First-principles data

compound  symmetry  system  functional  remark  result  measured
Ba2AgAu4Bi3  P-4m2  -  HSE06  -  cell volume per atom 27.8 Å3/atom  -
TlCdRhF6  P312  -  PBEsol  without LO-TO splitting  top zone-centre optical mode 496 1/cm  -
TlBiF4  P4/mmm  -  r²SCAN  without LO-TO splitting  top zone-centre optical mode 373 1/cm  -
Ca3In2Ge  Cmmm  -  HSE06  without LO-TO splitting  top zone-centre optical mode 203 1/cm  -
InAl3AsSb3  Cm  (001)-plane biaxial strain: +3%, cell clamped out of plane  HSE06  -  calculated minimum vertical band gap 0.742 eV; E_strain 20.23 meV atom⁻¹; mean in-plane stress σ∥ (positive = tensile) 3.509 GPa  -
TaZr2  P6/mmm  -  r2SCAN+D3(BJ)-ATM  -  cell volume per atom 20.6 Å3/atom  -
ordered Mg0.8Zn0.2Te  R3m  -  PBEsol  -  me* 0.15 mₑ  -
CaAg2SiSTe3  Cm  -  PBEsol  -  formation energy per atom -0.49 eV per atom  -
PbSe2  Pa-3  -  PBEsol  -  cell volume per atom 30.4 Å3/atom  -
ordered AlAs0.2Sb0.8  Imm2  -  vdW-DF2  -  calculated E_gap 0.61 eV  -
NbO  Pm-3m  +3% biaxial strain parallel to (110)  r2SCAN+D3(BJ)  -  cell volume per atom 12.9 Å3/atom  unstrained NbO (Pm-3m): volume = 12.44 Å³/atom (diffraction)
Ca3Mn2O5  Immm  -  r2SCAN-L  doubtful: it includes the strain energy of another functional's geometry  formation energy per atom -2.59 eV per atom  -
MgHfNi2  Cmmm  -  HSE06  -  calculated E_gap 0.00 eV  -
NaScH4  Cmcm  -  HSE06  doubtful: it includes the strain energy of another functional's geometry  formation energy per atom -0.24 eV per atom  -
Zr2Ta2Au  I4/mmm  -  r²SCAN  -  calculated E_gap 0.00 eV  -
AuGaSSe  I212121  lattice parameters set to AgGaSSe values  PBEsol  without LO-TO splitting  top zone-centre optical mode 321 1/cm  -
Cu2Te2S  C2/m  +1.5% biaxial strain parallel to (001)  SOGGA  -  cell volume per atom 21.7 Å3/atom  -
NbRuPt2  P4/mmm  -  TM  -  electronic density of states near the Fermi level (within about 0.2 eV) 0.628 states/eV per atom; mean Fermi speed 3.879 10⁵ m/s  -
FeB  Cmcm  +1.2% biaxial strain parallel to (001)  HSE06  doubtful: the cells may be in different spin or electronic states, so their differences needn't come from the stated change; without LO-TO splitting  top zone-centre optical mode 895 1/cm  -
CrBiO4  C2/c  -  PBEsol  doubtful: it relaxed to a cell whose proportions differ from the given one's by over 8%  bulk elastic modulus 132 GPa  -
Na2Fe2OSe2  I4/mmm  -  WC  -  calculated E_gap 0.00 eV  -
TiCu5  Cmmm  -  PBEsol  -  bulk elastic modulus 159 GPa  -
ordered Si0.5Ge0.5  Pmma  +3% biaxial strain parallel to (010)  PET-OMat-S (machine-learned potential)  -  E_strain 19.72 meV atom⁻¹; mean in-plane stress σ∥ (positive = tensile) 4.558 GPa  -
Rb2InBiI6  R-3  -2.4% biaxial strain parallel to (11-20)  PBEsol  -  lowest optical phonon frequency at Γ (imaginary shown as negative) 16.58 1/cm  -
ordered Si0.5Ge0.25Sn0.25  Fmm2  -  PBE0  -  cell volume per atom 25.3 Å3/atom  -
Y3HfCu2  P4/mmm  -  r²SCAN  -  calculated E_gap 0.00 eV  -
Nb3RuCN2  Imm2  -  MS-B86bl  -  electronic density of states near the Fermi level (within about 0.2 eV) 0.531 states/eV per atom  -
La6Cd3In  Pmm2  -  PET-MAD-S 1.6 (machine-learned potential)  -  polycrystalline shear modulus in the Voigt-Reuss-Hill approximation 17.09 GPa; VRH-averaged elastic modulus E 45.65 GPa; νH 0.336; polycrystalline longitudinal elastic wave velocity vl 3.151 km s⁻¹; S-wave velocity of the polycrystalline material 1.568 km s⁻¹; Debye temperature from elastic constants 167.3 K  -
W3B2  P4/mbm  -  PET-OMat-S (machine-learned potential)  -  polycrystalline shear modulus in the Voigt-Reuss-Hill approximation 163.4 GPa; VRH-averaged elastic modulus E 419.1 GPa; c11 525.8 GPa; c12 189.8 GPa; c13 237.3 GPa; c33 502.7 GPa  -
Si5C3  I-42m  -  SCAN+rVV10  -  formation energy per atom 0.05 eV per atom  -
H5NCl2  Imm2  8 GPa  HSE06+D3  -  longest H bond length in the first coordination shell 1.326 angstrom; relative change in volume ΔV/V0 -23.90 %  -
HgGa7  Fm-3m  -  LDA  -  electronic density of states near the Fermi level (within about 0.2 eV) 0.381 states/eV per atom  -